DFT results

At the DFT (PBE) level, high-temperature hexagonal CsCuCl3 (space group P63/mmc) shows a volume of 28.2 A^3/atom. Experiment gives CsCuCl3 (P6122) a volume of 26.94 Å³/atom (diffraction).
According to r2SCAN meta-GGA, KB3F9(BF4) (space group R3) has a volume of 13.8 A^3/atom.
According to r2SCAN meta-GGA, AcNO4Th2 (space group R3m, #160) has a volume of 16.3 A^3/atom.
According to r²SCAN+U, CoNiO2 (space group P4/mmm, #123) has a volume of 9.4 A^3/atom.
At the r²SCAN+rVV10 level, CrSiSe3 (space group R-3) shows a volume of 22.0 A^3/atom.
At the r2SCAN meta-GGA level, NaRh2H6 (space group Fm-3m) shows a volume of 8.8 A^3/atom.
At the r²SCAN+rVV10 level, BrO4Yb3 (space group Cmcm, #63) shows a volume of 14.9 A^3/atom.
According to r2SCAN meta-GGA, MnNiSi2Sr2 (space group P4/nmm, #129) has a volume of 22.3 A^3/atom.
According to DFT (PBE), BrLu3O4 (space group P4/mmm, #123) has a volume of 16.8 A^3/atom.
At the DFT (PBE) level, orthorhombic NbO3Sr shows a volume of 13.3 A^3/atom. Experimentally, it has a volume of 13.07 Å³/atom (diffraction).
At the r2SCAN meta-GGA level, Sr2MgCd (space group Fm-3m) shows a volume of 34.8 A^3/atom.
At the r²SCAN+rVV10 level, NbSTa (space group P4/nmm, #129) shows a volume of 16.9 A^3/atom.
At the r2SCAN meta-GGA level, AsNiY4 (space group P2_1/m, #11) shows a volume of 24.6 A^3/atom.
At the HSE06 hybrid DFT level, CaHfO3 (space group R3c, #161) shows a volume of 13.0 A^3/atom.
At the r2SCAN meta-GGA level, C2TaV2 (space group Cmcm, #63) shows a volume of 10.8 A^3/atom.
According to r2SCAN meta-GGA, As3La4Te (space group R-3m, #166) (spin polarization neglected) has a volume of 30.9 A^3/atom.
According to r²SCAN+D4, Cl3I3O7S2 (space group P1, #1) has a volume of 24.1 A^3/atom.
According to r²SCAN+rVV10, KReO4 (space group I41/amd) has a volume of 18.7 A^3/atom. As measured, KReO4 (I41) has a volume of 16.84 Å³/atom (diffraction).
According to r²SCAN+rVV10, Hg2P2Se6 (space group C2/c, #15) has a volume of 25.5 A^3/atom. Measurements on Hg2P2Se6 (C2/c) find a volume of 25.06 Å³/atom (diffraction).
At the DFT (PBE) level, CsCoHfI7 (space group R3m) shows a volume of 43.8 A^3/atom.
According to r²SCAN+rVV10, In2AlClF4 (space group P2) has a volume of 17.1 A^3/atom.
According to r²SCAN+rVV10, KLaNaNbO5 (space group P4/nmm, #129) has a volume of 15.2 A^3/atom. As measured, it has a volume of 15.55 Å³/atom (diffraction).
According to r2SCAN meta-GGA, ordered Cs0.5K0.5TlCl2 (space group I4/mmm, #139) has a volume of 30.0 A^3/atom.
At the r2SCAN meta-GGA level, NaRhSe2 (space group R-3m, #166) shows a volume of 20.4 A^3/atom.